First-principles data

Within HSE06@PBE, GeSi$_2$N$_4$ (space group P2$_1$/m, no. 11) is found to have a calculated band gap of 4.86 eV.

Within GW (G0W0 from PBE), ZnSiO3 (space group R32) is found to have a calculated band gap of 5.13 eV.

Within LDA, Pb$_6$NiCo$_2$Mn$_3$ (space group Cmmm, no. 65) is found to have a calculated band gap of 0.00 eV.

Within HSE06@PBE, Cs3RbClI3 (space group R-3m) (-2% biaxial strain in the (10-10) plane) is found to have a calculated band gap of 4.70 eV.

Zn$_2$Be$_2$STe$_3$ (space group Cm, no. 8) ((001)-plane biaxial strain: +2%) was studied in PBEsol, where its calculated band gap equals 1.23 eV.

wurtzite BAs (space group P6$_3$mc, no. 186) was studied in HSE06, where its calculated band gap equals 1.84 eV. In experiments on BAs (F-43m), the band gap is 1.8 eV (approximate value).

Within HSE06@PBE, AlGa$_2$N$_3$ (space group P3m1, no. 156) (+2% biaxial (11$\bar{2}$0) strain at constant perpendicular cell length) is found to have a calculated band gap of 3.35 eV. When AlGa2N3 (alloy, P63mc) is measured, the band gap is 4.09 eV (film, photoluminescence peak).

cubic TiBaO$_3$ (-2.4% uniaxial deformation along [110], cell otherwise fixed) was studied in PBEsol, where its calculated band gap equals 1.67 eV. Measurements on unstrained TiBaO3 (Pm-3m) find a band gap of 3.41 eV (thermal gap from high-temperature equilibrium conductivity (above 600 C), conductivity minimum vs PO2).

Within rev-vdW-DF2, Al$_6$TaTi (space group Cmmm, no. 65) ((010)-plane biaxial strain: +1.5%) is found to have a calculated band gap of 0.00 eV.

PtTiSe$_4$ (space group C2/m, no. 12) was studied in LDA, where its calculated band gap equals 0.00 eV.

Within PBEsol, CrWB$_8$ (space group C2/m, no. 12) is found to have a calculated band gap of 0.00 eV.

Within PBE0@PBE, hexagonal ZnS is found to have a calculated band gap of 3.96 eV. Measurements on ZnS (P63mc) find a band gap of 3.91 eV (2H, 2 K, gap at Gamma).

cubic NaTaO3 (space group Pm-3m) (-3% uniaxial strain along [001]) was studied in PBE, where its calculated band gap equals 2.27 eV. Experimentally, unstrained NaTaO3 (perovskite) has a band gap of 4.0 eV (approximate value).

Within GW (G0W0 from PBE), 2H-WSe$_2$ ((0001)-plane biaxial strain: +2%) (remark: doubtful) is found to have a calculated band gap of 0.86 eV. As measured, unstrained WSe2 (2H, P63/mmc) has a band gap of 1.3 eV (time-resolved ARPES).

Within revTPSS, CdSnO2 (space group P4/mmm) is found to have a calculated band gap of 0.00 eV.

Within PBEsol, Co5Ge2Si3 (space group P4/mmm) is found to have a calculated band gap of 0.00 eV.